* CsRbZrF6 [P-3m1, no. 164], P-3m1 atomic arrangement with 0% mixed pairs: HSE calculated VBM–CBM gap 9.22 eV
* Al3PAs2 [Imm2, no. 44], under uniaxial strain of -1% in the [010] direction: GGA-PBEsol distance from Al to its farthest first-shell neighbor 2.448 Å, avg. transverse strain εT 0.258 %
* ThCd2 [P6/mmm, no. 191]: GGA-PBEsol average volume per atom 24.5 Å3/atom
* La2AlTaO7 [Cmmm, no. 65]: GGA-PBE ρ 6.155 g/cm³, average nearest-neighbour interatomic distance 2.127 Å, lattice parameter a 7.749 Å, b-axis length 10.97 Å, c-axis lattice parameter 3.795 Å, average Al-site bond length (8 nearest neighbors) 2.513 Å
* Hf3N4 [I-43d]: r²SCAN average volume per atom 15.4 Å3/atom
* PbSbAsO6 [P312], -1% biaxial strain in the (0001) plane: GGA-PBE lowest ω_opt(Γ) (< 0 if imaginary) 75.84 1/cm, mean high-frequency relative permittivity 4.457, long-wavelength index of refraction (isotropic average) 2.111, birefringence (ne − no) -0.019
* WMoS4 [P-6m2, no. 187], at p = 6 GPa: PBE+D3(BJ) average volume per atom 16.0 Å3/atom
* AgAsSe2 [R-3m, no. 166], at p = 1.5 GPa: GGA-PBEsol average volume per atom 20.2 Å3/atom [experiment: AgAsSe2 (R-3m) at ambient pressure: volume 22.54 Å³/atom (diffraction)]
* MgLa2O4 [I4/mmm, no. 139], under uniaxial strain of +2.4% in the [110] direction: HSE calculated direct gap Eg,dir 3.978 eV
* NiGeC [F-43m, no. 216]: MACE-MPA-0 (machine-learned potential) lowest ω_opt(Γ) (< 0 if imaginary) 30.30 1/cm
* strontium aluminum niobate [P4/mmm, no. 123], (100)-plane biaxial strain: -2%: SevenNet-l3i5 (machine-learned potential) strain-induced change in total energy 10.38 meV/atom, average in-plane stress (σxx + σyy)/2 (tensile > 0) -6.881 GPa
* Fe2CoNi [P2/m, no. 10], (100)-plane biaxial strain: -2.4%: GGA-PBE average volume per atom 11.0 Å3/atom
* cubic perovskite CsCdF3 [Pm-3m], +1.2% uniaxial strain along [001]: PBE+D3 average volume per atom 18.8 Å3/atom
* beta-Sn3N4 [P63/m]: HSE06@PBE calculated VBM–CBM gap 1.30 eV [experiment: Sn3N4 (γ, spinel, Fd-3m): band gap 1.6 eV (direct, approximate)]
* cubic caesium cadmium chloride [Pm-3m, no. 221], (001)-plane biaxial strain: +1.5%: SevenNet-l3i5+D3(BJ) (machine-learned potential) strain-induced change in total energy 2.387 meV/atom, average in-plane stress (σxx + σyy)/2 (tensile > 0) 0.846 GPa
* PbGeSSe [Pmn21], +3% shear strain between [001] and [100]: PET-OMAD-S (machine-learned potential) strain-induced change in total energy 3.493 meV/atom, shear stress σs 1.552 GPa
* BiSbSe3, two-dimensional crystal: GGA-PBE lowest ω_opt(Γ) (< 0 if imaginary) 38.51 1/cm
* Zr2Nb3C2N3 [I4mm, no. 107], (100)-plane biaxial strain: +1.5%: r²SCAN average volume per atom 11.9 Å3/atom
* ReNa2Cl6 [R-3, no. 148], fixed ReAg2Cl6 cell: rVV10 (remark: without LO-TO splitting) maximum zone-center phonon frequency (no LO-TO splitting) 338 1/cm
* YAlGa2N4 [Pm, no. 6]: PET-OMat-S+D3(BJ) (machine-learned potential) E_form -0.99 eV atom⁻¹
* lanthanum yttrium oxide [P3m1, no. 156], fixed LaScO3 cell: GGA-PBEsol calculated VBM–CBM gap 4.11 eV
* B3PAsSb [P3m1]: LDA harmonic mean of the directional hole effective masses 0.259 m0, Hill shear modulus 122.2 GPa, E_VRH 282.1 GPa, C11 308.0 GPa, C12 54.95 GPa
* NbW2 [I4/mmm, no. 139], (001)-plane biaxial strain: -1.6%: GGA-PBE lattice parameter a 3.164 Å, c-axis lattice parameter 9.822 Å, ρ 15.56 g/cm³, average nearest-neighbour interatomic distance 2.752 Å, min. W–1NN distance 2.731 Å, distance from W to its farthest first-shell neighbor 2.793 Å
* tin [P4/nmm, no. 129], under uniaxial strain of -1% in the [001] direction: LAK average volume per atom 30.9 Å3/atom [experiment: unstrained Sn (I41/amd): volume 27.05 Å³/atom (diffraction)]
* K3BaSe2Br [P4/mmm]: optB88-vdW calculated direct gap Eg,dir 0.730 eV
* In3Cu3Sn2 [Pmm2, no. 25], fixed Ag3Cu3Sn2 cell: GGA-PBEsol electronic DOS in a window of about ±0.2 eV centered on the Fermi energy 0.361 states/eV per atom
* Cs3RbCl4 [Cmmm, no. 65]: RPBE average electron effective mass 0.38 m0
* RuAl2 [I4/mmm, no. 139], at p = 20 GPa: TPSS (remark: without LO-TO splitting) maximum zone-center phonon frequency (no LO-TO splitting) 501 1/cm
* PdRuGe [P63/mmc]: GGA-PBEsol ρ 11.02 g/cm³, average nearest-neighbour interatomic distance 2.536 Å, lattice parameter a 4.223 Å, c-axis lattice parameter 5.464 Å, average Ru-site bond length (14 nearest neighbors) 2.786 Å
* Hf3VCN3 [Amm2, no. 38], fixed Ti3VCN3 cell: GGA-PBE electronic DOS in a window of about ±0.2 eV centered on the Fermi energy 0.341 states/eV per atom
* Ba2CuTe3 [P-6, no. 174], at p = 6 GPa: PET-OMAD-S (machine-learned potential) average volume per atom 34.7 Å3/atom
* YLaSi2O7 [C2, no. 5]: GGA-PBEsol θD from elastic constants 451.2 K